First-principles data

rhombohedral ZrSSe (R3m, no. 160) by PBE+D3(BJ) -> volume 22.8 Å³/atom
tetragonal BaSnO2S (P4/mmm, no. 123), external pressure of 10 GPa by PBE -> volume 16.8 Å³/atom
trigonal CSi7 (P3m1, no. 156) by LDA -> volume 17.3 Å³/atom
KBaCrO3 (Cmce) by PBE+U -> volume 18.7 Å³/atom
rocksalt SrTe, biaxially strained by -0.8% in the (001) plane by r2SCAN -> volume 37.3 Å³/atom
monoclinic ordered Ga0.875Al0.125P0.75Sb0.25 (Pm, no. 6) by PBEsol -> volume 22.1 Å³/atom
rhombohedral LaAlO3 (R-3c, no. 167), uniaxial strain ε = +1% along [0001] by SevenNet-l3i5+D3(BJ) (machine-learned potential) -> volume 11.0 Å³/atom [experimental value: unstrained LaAlO3 (R-3c): volume = 11.05 Å³/atom (diffraction)]
rhombohedral HfWC2 (R-3m, no. 166), uniaxial strain ε = +1% along [1-100] by PBE -> volume 11.4 Å³/atom
orthorhombic In6NP5 (C222, no. 21) by PBEsol -> volume 23.8 Å³/atom
trigonal AlBN2 (P3m1, no. 156) by PBE -> volume 8.4 Å³/atom
cubic VMn (Pm-3m, no. 221), biaxially strained by -2% in the (001) plane by PET-OMat-S (machine-learned potential) -> volume 11.5 Å³/atom [experimental value: unstrained VMn (Pm-3m): volume = 12.19 Å³/atom (diffraction)]
tetragonal SnTiSe4 (I-4, no. 82) by PBE -> volume 31.9 Å³/atom
monoclinic AgCu7O4 (P2/m, no. 10) by PBEsol -> volume 13.1 Å³/atom
Ge3Si (R-3m) by PBE -> volume 22.8 Å³/atom
CLYC (Cs2LiYCl6) by CHGNet 0.3.0 (machine-learned potential) -> volume 29.9 Å³/atom [experimental value: volume = 28.82 Å³/atom (diffraction)]
tetragonal Sr3Ti2RuO9 (P4/mmm, no. 123) by r2SCAN -> volume 12.0 Å³/atom
monoclinic ordered YTa0.5Nb0.5O4 (P2, no. 3), external pressure of 12 GPa by PBE -> volume 11.6 Å³/atom
trigonal ordered HfS0.5Se1.5 (P3m1, no. 156), uniaxial strain ε = +1.2% along [11-20] by PET-OMat-S+D3(BJ) (machine-learned potential) -> volume 23.8 Å³/atom
MoWAl2N4 (P3m1), +1.5% uniaxial strain along [0001] by SevenNet-0 (machine-learned potential) -> volume 11.7 Å³/atom
orthorhombic Zr2MoRu3Si3 (Amm2, no. 38), uniaxial strain ε = +1% along [100] by r2SCAN -> volume 15.2 Å³/atom
gamma-TiCu (P4/nmm, no. 129), biaxially strained by +0.75% in the (001) plane by LDA -> volume 13.5 Å³/atom [experimental value: unstrained TiCu (P4/nmm): volume = 14.22 Å³/atom (diffraction)]
α-Li3N, uniaxial strain ε = -1% along [0001] by PBEsol -> volume 10.8 Å³/atom [experimental value: unstrained Li3N (P6/mmm): volume = 11.36 Å³/atom (diffraction)]
GeSnSSe (R3m), at 8 GPa by vdW-DF-cx -> volume 21.3 Å³/atom
tetragonal Sn3SSeTe (I4mm, no. 107), biaxially strained by -1% in the (100) plane by PBEsol -> volume 27.0 Å³/atom
B2 ZrRu (Pm-3m, no. 221) by r2SCAN -> volume 17.3 Å³/atom [experimental value: volume = 17.21 Å³/atom (diffraction)]
B2NP (P3m1) by PBEsol -> volume 8.7 Å³/atom
Janus SnSSe (P3m1, no. 156) by PBE+D3(BJ) -> volume 24.0 Å³/atom
monoclinic ordered Ta0.5Nb1.5Se3 (Pm, no. 6) by PBEsol -> volume 19.5 Å³/atom
SnSi7C5Ge3 (Pm), -0.75% biaxial strain in the (010) plane by PBEsol -> volume 13.5 Å³/atom
tetragonal Li4SrSe2I2 (P4/mmm, no. 123) by PBEsol -> volume 27.5 Å³/atom
rhombohedral MnFe2Co (R-3m, no. 166), uniaxial strain ε = +2% along [11-20] by MEAM (force field) -> volume 11.8 Å³/atom
cubic ordered Mg0.5Zn0.5Ga2O4 (F-43m, no. 216) by PET-OMat-S (machine-learned potential) -> volume 10.8 Å³/atom